formula; symmetry; case; experiment; functional; calculated smallest direct gap [eV]
cubic boron arsenide; -; at 5 GPa; BAs (zinc blende, F-43m) at ambient pressure: smallest direct gap 4.12 eV (300 K, spectroscopic ellipsometry); r²SCAN; 3.490
As2Mg2Sr; P-3m1, no. 164; -; -; GW (G₀W₀@PBE); 2.399